Calculated properties

[HISS] Hg2Sn2As3Sb [C2]: volume per atom = 29.3 Å³ per atom
[DFT-PBEsol] WRuIrCu [Pmmm]: bulk modulus K = 306 GPa
[SevenNet-l3i5 (machine-learned potential)] Al4AsBi3 [Pmm2]: volume per atom = 31.2 Å³ per atom
[PET-OMat-S (machine-learned potential)] LaSc2Al3 [P4/mmm]: GH = 30.11 GPa, isotropic Young's modulus in the Voigt–Reuss–Hill (VRH) scheme = 78.48 GPa, c11 = 72.36 GPa, c12 = 63.97 GPa, c13 = 58.55 GPa, c33 = 93.71 GPa
[PBEsol+SOC] Mg3Pt2Au [P4/mmm]: computed Eg = 0.00 eV
[DFT-PBEsol] Li2Ga2S3Se [C2]: computed min. direct gap = 2.736 eV
[DFT-r2SCAN] delafossite CuAlO2 [R-3m] (remark: without LO-TO splitting): top zone-centre optical mode = 777 1/cm [experiment: highest zone-centre phonon 767 cm⁻¹ (delafossite, powder, Raman spectroscopy)]
[DFT-PBEsol] Ba2VO4 [I4/mmm]: DOS within ~0.2 eV of EF = 0.393 states/eV per atom, spin polarization near EF = 82.85 %, maximum local spin moment = 0.619 Bohr magnetons
[r2SCAN-L] SrTa2O6 [C2/m], +2.4% [100]/[010] shear strain: computed min. direct gap = 4.256 eV [experiment: unstrained SrTa2O6 (orthorhombic, Pnma): band gap 4.4 eV]
[DFT-r2SCAN] ScGaAl2N4 [Pm], (100) biaxial strain, ε = -1%: largest N–ligand distance in the first coordination shell = 2.124 Å, strain perpendicular to the (100) plane = 0.893 %
[DFT (LDA)] Mg4ZnO5 [I4/m], (100) biaxial strain, ε = +0.5%: E_strain = 0.503 meV per atom, ⟨σ∥⟩ (tension positive) = 1.751 GPa
[rev-vdW-DF2] Pb4CdS3Se2 [I4mm]: volume per atom = 26.5 Å³ per atom
[PET-OMat-S (machine-learned potential)] Mn2CdSi [P4/mmm]: bulk modulus K = 115 GPa
[DFT-HSE06] Ni2Al3In [Pn-3m]: formation energy = -0.35 eV per atom
[DFT-PBEsol] MgZn5S4Te2 [Cm], fixed CdZn5S4Te2 cell (remark: doubtful): mean clamped-ion dielectric constant = 6.739, static refractive index n(0) averaged over directions = 2.596
[MS2] Al3As2Sb [P3m1]: electron band mass = 0.34 m0